Calculated properties

Ba2RuCdO6 in #12 | HSE06 (remark: doubtful: the cell isn't fully relaxed) | highest spin magnetic moment among all atomic sites 1.171 μB
zinc-blende GaSb in #216, +2.4% biaxial strain in the (111) plane, other dimensions held | SCAN0 (remark: doubtful) | computed band gap 0.83 eV [expt.: unstrained GaSb (zincblende, F-43m): band gap = 0.7 eV (300 K)]
Lu3AuO6 in #2, on the lattice of Lu3CuO6 | HSE06 | computed lowest direct bandgap 3.945 eV
Ga4BAs5 in #119 | PBEsol | C13 54.24 GPa | C33 132.8 GPa | C44 60.34 GPa | isotropic Poisson ratio (VRH) 0.240 | Vickers hardness predicted by an empirical model 7.447 GPa | longitudinal wave velocity of the polycrystalline aggregate 5.195 km/s
CaAg2In in #225 | r²SCAN-L | atomic volume 21.9 Å³/atom
NiPdZn10 in #12 | PET-OMat-S (machine-learned potential) | ΔE_f -0.16 eV/atom
LaCuAu2 in #139 | PBEsol | ΔE_f -0.38 eV/atom
ThCdNAs in #166 | r²SCAN | average electron effective mass 0.34 m0
L12 TiCo3 in Pm-3m, +1.5% biaxial strain in the (001) plane, other dimensions held | MEAM (force field) | energy difference ΔE with respect to the unstrained lattice 6.796 meV atom⁻¹ | average in-plane stress (σ_xx + σ_yy)/2 (tensile > 0) 5.994 GPa
Ta2VCo2Ru in #12 | HSEsol | lowest zone-center optical phonon frequency (negative if imaginary) 84.94 1/cm
Ba2La2O2Se2S in C2/m | HSE06 | average electron effective mass 0.64 m0
AuCu2Zn in #47 | LDA (remark: doubtful: the average over energy may be far from the value at the Fermi level itself, and can even change the other way) | DOS within ~0.2 eV of E_F 0.292 states/eV per atom
TaNbMo8 in Cmmm | r²SCAN | atomic volume 16.1 Å³/atom
Sc3In2AlN6 in #38 | HSE06 | atomic volume 11.3 Å³/atom
Pb3MgSe2Te2 in #160, +1% biaxial strain in the (10-10) plane | HSE06 | computed band gap 0.86 eV
Rb2AuBr in #166, on the lattice of Rb2AuCl | PBEsol | lowest zone-center optical phonon frequency (negative if imaginary) 53.77 1/cm | mean high-frequency relative permittivity 3.354 | orientationally averaged refractive index in the long-wavelength limit 1.831 | optical birefringence (extraordinary minus ordinary) -0.041